Simulation summary

Bi3SbSn4O14 (No. 166)
functional: BLYP
remark: doubtful: it includes the strain energy of another functional's geometry
E_form: -1.3 eV atom⁻¹

ordered In0.25Ga0.5Al0.25Sb0.25As0.75 (No. 8)
functional: DFT-PBEsol
remark: doubtful: the gap is so narrow that the bands may be crossed or inverted
calculated E_gap: 0.0 eV

(11-20) ordered In0.5Ga0.5N surface (No. 156), 8.4 Å film
functional: r2SCAN+D4
electron affinity χ: 4.5 eV

(11-20) ordered Mg0.5Zn0.5Se surface (No. 156), 8.2 Å film
functional: DFT-PBE
remark: doubtful: it includes the strain energy of another functional's geometry
E_surf: 0.3 J m-2

InSn (Pm-3m), Al substituting for In, 1 in 16
functional: revPBE+D3(BJ)
remark: doubtful: it includes the strain energy of another functional's geometry
substitution energy: 0.4 eV

(010) VW surface (No. 65), 8.8 Å film
functional: DFT-PBEsol
density of electronic states g(E) within roughly 0.2 eV on either side of the Fermi level: 0.898 states/eV per atom

Al5Sb4Bi (No. 119), neutral interstitial Bi (Bi(i)), 50-atom cell, from the pure elements
functional: PET-OMat-S (machine-learned potential)
E_form: 2.8 eV

ordered Zr0.5Hf0.5O2 (No. 119)
functional: DFT-PBEsol
calculated minimum direct energy gap: 4.163 eV

tetragonal scheelite BiVO4
functional: PBE+U
volume per atom: 13 A^3/atom
expt.: BiVO4 (Pbcn): volume 13.44 Å³/atom (diffraction)

(111) FeSi2 surface (No. 225), 15.6 Å film
functional: DFT-PBE
vacuum work function: 4.9 eV
expt.: FeSi2 (Cmce): work function 4.7 eV (film, ultraviolet photoelectron spectroscopy)

CrMnO4 (No. 65), neutral Mn-on-Cr antisite (Mn(Cr)), 24-atom cell
functional: DFT-PBEsol
density of electronic states g(E) within roughly 0.4 eV on either side of the Fermi level: 0.350 states/eV per atom
near-E_F spin polarization: -49.45 %
total spin moment m_s of the cell: 2.951 μB
maximum local spin moment: 2.508 μB

Re2C (No. 194), substitutional Ag impurity at the Re site (Ag(Re)), 1 in 16
functional: DFT (LDA)
density of electronic states g(E) within roughly 0.4 eV on either side of the Fermi level: 0.365 states/eV per atom

Si4Ge3C (P-43m)
functional: DFT-PBE
longitudinal wave velocity of the polycrystalline aggregate: 6.796 km s⁻¹
speed of sound (shear waves, polycrystal): 4.102 km s⁻¹
elastic-constant Debye temperature T_D: 511.0 K

K4ZnP2 (R-3m), (11-20) surface, 14.1 Å film
functional: DFT (LDA)
electron affinity χ: 2.6 eV

(100) D0a MoNi3 surface, 8.3 Å film
functional: DFT (LDA)
density of electronic states g(E) within roughly 0.2 eV on either side of the Fermi level: 0.864 states/eV per atom

karrooite (MgTi2O5) (Cmcm)
functional: DFT-r2SCAN
calculated minimum direct energy gap: 3.303 eV
expt.: band gap 3.4 eV (pseudobrookite)

NbWS4 (Pmma), sheet, 2 layers
functional: PBE+D3(BJ)
density of electronic states g(E) within roughly 0.2 eV on either side of the Fermi level: 0.467 states/eV per atom

NbMoS2Se2 (No. 6), isolated sheet, 2 layers
functional: DFT-r2SCAN
vacuum work function: 5.9 eV

InAlN2 (P3m1), (11-20) surface, 6.6 Å film
functional: HSE06@PBE
calculated minimum direct energy gap: 1.912 eV
expt.: Al0.5In0.5N (alloy, wurtzite, P63mc): optical gap 2.56 eV (film, sputtered on sapphire, degenerate n-type 10^20-10^21 cm-3, Burstein-Moss shifted)

YScAlN3 (No. 44)
functional: SevenNet-0 (machine-learned potential)
volume per atom: 12 A^3/atom

cubic SrTiO3, neutral Ti vacancy (V(Ti)), 35-atom cell
functional: DFT-r2SCAN
remark: doubtful
total spin moment m_s of the cell: 4 μB

(11-20) hexagonal La2O3 surface, 7.8 Å film
functional: DFT-PBEsol
E_vac − E_VBM: 4.0 eV

blue gold (AuIn2), (111) surface, 11.3 Å film
functional: DFT-PBEsol
mean nearest-neighbour (NN) spacing: 2.836 Å
slab thickness d between the centres of the outermost atoms: 9.537 Å
shortest interatomic distance: 2.833 Å

(110) rock salt GdS surface, 3.9 Å film
functional: DFT-r2SCAN
remark: not the ground state
magnetic moment: 3.9 μ_B/atom

wurtzite GeC (P63mc), (10-10) surface, 5.6 Å film, hydrogen-capped
functional: HSE06@PBE
calculated E_gap: 4.0 eV

ScAu2 (No. 139)
functional: WC
density of electronic states g(E) within roughly 0.2 eV on either side of the Fermi level: 0.361 states/eV per atom
average v_F: 5.778 10⁵ m/s

CaF2, film with its surfaces parallel to the (111) planes, about 13 Å thick, with Cl for the outermost F
functional: HSE06@PBE
electron affinity χ: 2.8 eV

Ti3Al5 (No. 47), neutral Ti-on-Al antisite (Ti(Al)) (site 1 of 4), 32-atom cell
functional: DFT-PBE
density of electronic states g(E) within roughly 0.4 eV on either side of the Fermi level: 0.651 states/eV per atom

HfZnGa (No. 189)
functional: DFT-PBEsol
density of electronic states g(E) within roughly 0.4 eV on either side of the Fermi level: 0.378 states/eV per atom

ordered In0.5Al1.5O3 (No. 146), substitutional Cd impurity at the In site (Cd(In)), 1 in 4
functional: DFT-PBEsol
total spin moment m_s of the cell: 1 μB
maximum local spin moment: 0.100 μB

InBN2 (No. 115), substitutional Pb impurity at the In site (Pb(In)), 1 in 8
functional: DFT-PBE
remark: doubtful
total spin moment m_s of the cell: 0.937 μB

(010) HfSnO4 surface (No. 14), 9.6 Å film
functional: DFT-PBEsol
E_surf: 1.4 J m-2